Calculated properties

CdMgSTe in Pmm2, orthorhombic, (001)-plane biaxial strain: -1.5%; PBEsol; energy relative to the unstrained structure 1.773 meV/atom; mean in-plane normal stress in the tension-positive convention -0.661 GPa
rutile vanadium(IV) oxide in P4₂/mnm, tetragonal; LDA; average volume per atom 9.4 Å³/atom [experiment: volume = 9.77 Å³/atom (diffraction)]